* 12R-Ba4CeMn3O12: r2SCAN+U current spin polarization along the optimal direction 0.0 %, largest altermagnetic band splitting 0.00 eV, mean altermagnetic spin-splitting energy ⟨ΔE⟩ 0.000 eV
* PdSnF<sub>8</sub> (C2/c, monoclinic): r2SCAN V/N 13.4 Å³/atom
* Mn<sub>2</sub>GeRuO<sub>6</sub> (R3, rhombohedral): PBE+U V/N 11.2 Å³/atom
* FeO(OH) (Fdd2, orthorhombic): r2SCAN+U ρ 4.47 g/cm3; vs expt.: FeO(OH) (goethite, Pnma): density = 4.3 g/cm³ (specific gravity)
* InHf<sub>3</sub>N<sub>4</sub> (Pm-3m, cubic): r2SCAN ρ 12.21 g/cm3, formation energy with respect to competing phases 368 meV per atom, cohesive energy of the solid 6.39 eV per atom, density of states at the Fermi energy 0.27 per eV per atom
* Ca<sub>12</sub>SbCl<sub>27</sub> (R-3, rhombohedral): r2SCAN+rVV10 ρ 2.65 g/cm3, formation energy with respect to competing phases 88 meV per atom, cohesive energy of the solid 4.17 eV per atom
* InO(OH) (Pmn21): r2SCAN+rVV10 V/N 9.9 Å³/atom; vs expt.: volume = 9.80 Å³/atom (diffraction)
* MnNi<sub>6</sub>Al (Fm-3m, cubic): r2SCAN magnetization M 0.78 Bohr magnetons per atom; vs expt.: Mn0.5Al0.5Ni3 (alloy, Pm-3m): saturation moment per atom = 0.465 μB (Spontaneous magnetisation extrapolated to 0 K)
* KTlO<sub>2</sub> (R-3m, rhombohedral): AFQMC on the volume (with the RPA's size correction and r2SCAN+rVV10's curve) V<sub>0</sub> (AFQMC) 15.55 Å³/atom, AFQMC bulk modulus 90 GPa
* rock-salt CsCl (Fm-3m): PBE computed smallest direct gap 4.85 eV; vs expt.: CsCl (Pm-3m): band gap = 8.3 eV
* Rb<sub>2</sub>AgCl<sub>3</sub> (Pnma, orthorhombic): HSEsol ΔH<sub>f</sub> -1.61 eV per atom
* Cs2Ti2O5 (C2/m): r2SCAN ρ 4.54 g/cm3, formation energy with respect to competing phases -16 meV per atom, cohesive energy of the solid 5.67 eV per atom